Mg₇Be₁₆N₁₅ in C2/m by DFT-r2SCAN → density 3.01 g/cc, atomization energy per atom 4.96 eV/atom
RaSnO3 in P63/mmc by DFT-HSE06 → calculated energy band gap 3.22 eV
Zn4TiGe2SiN8 in P2 by a hybrid's calculation of manganese's light (HSE06 ΔSCF on r²SCAN+U's structure, scaled to measurement) → Mn²⁺ emission energy 1.8 eV
La₂Mn₃O₉ in C2/m, (111) surface plane by DFT-r2SCAN → surface energy per unit area 1.28 J/m^2
MgRhVO₄ in Imma by SCAN → calculated lowest direct bandgap 0.93 eV
Sc5Ge2S3 in Cmmm by DFT-r2SCAN → modulus of rigidity (G) 59 GPa, elastic modulus 149 GPa
TeSe2 in C2 by DFT-HSE06 → calculated energy band gap 1.17 eV
arsenic(II) sulfide in Pbcn by r²SCAN+rVV10 → density 3.98 g/cc, E_hull (compound itself excluded from the hull) 24 meV per atom, atomization energy per atom 3.21 eV/atom [experimental value: AsS (α realgar, P21/c): density = 3.506 g/cm³ (listed as specific gravity)]
MgRhGa₂ in Cmcm, (112) surface plane by DFT-r2SCAN → surface energy per unit area 1.16 J/m^2
Ti₂TaZnC₂ in P6₃/mmc by DFT-r2SCAN → formation enthalpy -0.73 eV/atom
Sc₃GeN₂ in P6₃/mmc, (10-12) surface plane by DFT-r2SCAN → surface energy per unit area 1.75 J/m^2
Ca₆Cu₂₂In in Fm-3m by DFT-r2SCAN → density 6.35 g/cc, E_hull (compound itself excluded from the hull) 38 meV per atom, atomization energy per atom 3.58 eV/atom, total density of states (TDOS) at E_F 0.30 per eV per atom
Fe7CoN2 in Fm-3m, (111) surface by DFT-r2SCAN → surface energy per unit area 2.12 J/m^2
ThMnAs₂ in P-3m1, (01-11) surface plane by DFT-r2SCAN → surface energy per unit area 0.70 J/m^2
Ge₂NbOF₇ in Pc, (011) surface plane by r²SCAN+rVV10 (remark: perhaps lowered by a distortion) → surface energy per unit area 0.27 J/m^2
Zn17Hf18N36 in P3m1 by DFT-r2SCAN → volume per atom 12.2 Å³/atom
ytterbium dichloride in P-3m1 by HSE06+D3 → volume per atom 27.1 Å³/atom [experimental value: YbCl2 (Pbca): volume = 25.61 Å³/atom (diffraction)]
AuIn15Sn16O56 in R-3m by DFT-r2SCAN → density 7.29 g/cc, E_hull (compound itself excluded from the hull) 120 meV per atom, atomization energy per atom 4.54 eV/atom
Nb2O5 in Pnma by DFT-r2SCAN → K_0 70 GPa
RbKLi₂O₂ in Pcca, (010) surface plane by band alignment in G0W0 (on r²SCAN's bands) → G0W0 ionization potential of the most stable surface 3.17 eV, electron affinity from one-shot GW -1.99 eV
Cs₂Rb₃Na₂Ag₈V₅O₂₀ in I222 by r²SCAN+rVV10 → CBM effective mass 1.42 m_0
X1-lanthanum monosilicate by QSGW → calculated energy band gap 8.09 eV [experimental value: optical gap = 4.94 eV (undoped, indirect-allowed Tauc plot, diffuse reflectance)]
Ac₃MnSi₅ in Fdd2, neutral vacancy on the manganese sublattice (VMn), Mn-rich chemical potentials by DFT-r2SCAN → defect formation energy 0.05 eV
BeZnPo₂ in I-42d, (110) surface plane by DFT-r2SCAN → surface energy per unit area 0.28 J/m^2